With Buckingham (force field), we obtain for titanium dioxide (TiO2) (P3221) (+1.6% biaxial strain in the (0001) plane) (remark: without LO-TO splitting) a highest zone-center phonon of 912 cm⁻¹. In the lab, unstrained TiO2 (rutile, P42/mnm) shows a highest zone-centre phonon of 826 cm⁻¹ (Raman). With DFT (PBE), we obtain for CdInAlO4 (R3m) a bulk modulus of 147 GPa. With DFT (PBE), we obtain for YMn8Zn3 (I41/amd) a formation energy of 0.14 eV per atom. With DFT-LDA, we obtain for Fe2RuPd (P4/mmm) (remark: not the ground state) a density of states within about 0.2 eV of the Fermi level of 1.119 states/eV per atom, a mean Fermi velocity of 2.949 10⁵ m/s, a spin polarisation near the Fermi level of 0.64 % and a largest spin moment on one atom of 2.341 μB. Calculations on rock-salt hafnium nitride (at 6 GPa) with SCAN (remark: without LO-TO splitting) yield a highest zone-center phonon of 510 cm⁻¹. Calculations on MgZn6Se7 (R3m) (+1.6% biaxial strain in the (0001) plane, other dimensions held) with DFT (PBE) yield a mean distance to the nearest neighbour of 2.506 Å, a shortest distance from Se to its first shell of neighbours of 2.496 Å and a longest distance from Se to its first shell of neighbours of 2.618 Å. With DFT (PBE), we obtain for L12 MnNi3 (Pm-3m) (-2.25% biaxial strain in the (001) plane) a volume of 11.1 Å³ per atom. Experiment gives unstrained MnNi3 (Pm-3m) a volume of 11.60 Å³/atom (diffraction). Calculations on SrCaCo4O8 (Imm2) with PBE+U yield a volume of 13.7 Å³ per atom. Calculations on ZrTi3V2N6 (Pmm2) with rSCAN yield a density of states within about 0.4 eV of the Fermi level of 0.561 states/eV per atom. With SevenNet-l3i5 (machine-learned potential), we obtain for Zr2TiN3 (Immm) a formation energy of -1.68 eV per atom. Calculations on TaTi2VO8 (Cm) with PBE0 yield a magnetic moment of 0.17 μB per atom. With PBE+D3(BJ), we obtain for ordered WSe0.5Te1.5 (P3m1) (at 4 GPa) a change in volume of -6.140 %. With DFT (PBE), we obtain for Pb2ZrHfO6 (Pmm2) an electron effective mass of 0.31 electron masses. With DFT-LDA, we obtain for GeSi2O6 (C222) (at 9 GPa) (remark: doubtful) a hole mass (harmonic mean over directions) of 2.252 m_e. Calculations on V3Mn (Cmmm) with PET-OMat-S (machine-learned potential) yield a formation energy of -0.10 eV per atom. Calculations on EuRuGe2 (Pnma) with PBE+U yield a formation energy of -0.45 eV per atom. With r2SCAN meta-GGA, we obtain for Mn3SnN (R-3m) (+0.8% biaxial strain in the (0001) plane) a theoretical band gap of 0.00 eV. With MACE-MPA-0 (machine-learned potential), we obtain for NbZrSi2O8 (I-4m2) a formation energy of -2.99 eV per atom. Calculations on Ta2VMoC2 (P3m1) with DFT (PBEsol) yield a density of states within about 0.2 eV of the Fermi level of 0.422 states/eV per atom. Calculations on In2GaAlO6 (R3) with PW91 yield a hole mass (harmonic mean over directions) of 1.927 m_e. Calculations on TaWS2Se2 (P3m1) with PBE+D3(BJ) yield a volume of 19.3 Å³ per atom. Calculations on Ag2PdAl (F-43m) with r2SCAN meta-GGA yield a density of states within about 0.2 eV of the Fermi level of 0.304 states/eV per atom and a mean Fermi velocity of 12.08 10⁵ m/s. Calculations on SnZrSi2O8 (I-4m2) with DFT (PBEsol) yield a lowest optical phonon at the zone centre (negative if imaginary) of 129.1 cm⁻¹, a mean electronic relative permittivity of 4.088, a long-wavelength refractive index (mean over directions) of 2.022 and a birefringence (extraordinary less ordinary index) of 0.037. Calculations on Hf5ZrN6 (C2/m) (-3% biaxial strain in the (001) plane, other dimensions held) with DFT (PBEsol) yield a mean distance to the nearest neighbour of 2.188 Å, a shortest distance from Zr to its first shell of neighbours of 2.235 Å and a longest distance from Zr to its first shell of neighbours of 2.239 Å. With r2SCAN meta-GGA, we obtain for AuAg2CuIn12 (Pmm2) a density of states within about 0.4 eV of the Fermi level of 0.326 states/eV per atom. Calculations on h-BN (P63/mmc) (+2.25% shear strain between [11-20] and [1-100]) with rev-vdW-DF2 yield a theoretical smallest direct gap of 3.515 eV. Experiment gives BN (hexagonal layered, P63/mmc) a smallest direct gap of 6.36 eV (film, 300 K, photocurrent excitation spectroscopy). With MACE-MPA-0 (machine-learned potential), we obtain for KZn4PO3 (P-6m2) a shear modulus (Hill average) of 26.55 GPa, a Young's modulus (Hill average) of 70.33 GPa, an elastic constant C11 of 144.6 GPa, an elastic constant C12 of 69.46 GPa, an elastic constant C13 of 29.64 GPa and an elastic constant C33 of 88.73 GPa. With r2SCAN meta-GGA, we obtain for cubic lanthanum aluminate (Pm-3m) (+1.6% uniaxial strain along [111], other dimensions held) an energy relative to the unstrained cell of 3.459 meV/atom and a uniaxial stress, positive in tension of 6.707 GPa. With r2SCAN meta-GGA, we obtain for ordered Ga0.75Al0.25N (P3m1) (remark: without LO-TO splitting) a highest zone-center phonon of 779 cm⁻¹. Calculations on tungsten disulfide (WS2) (P63/mmc) (+1.2% biaxial strain in the (0001) plane) with GFN1-xTB (tight binding) yield an energy relative to the unstrained cell of 3.556 meV/atom and a mean in-plane stress, positive in tension of 2.728 GPa. Calculations on ordered Sn0.625Ge0.375O (Cm) (at 1 GPa) with rev-vdW-DF2 yield a volume of 16.2 Å³ per atom. Calculations on ordered Hf0.375Zr0.625Si (Pm) (on the lattice of Hf3Ti5Si8) with DFT (PBE) yield a mean distance to the nearest neighbour of 2.521 Å and a mean distance from the Zr site to its 7 nearest neighbours of 2.690 Å.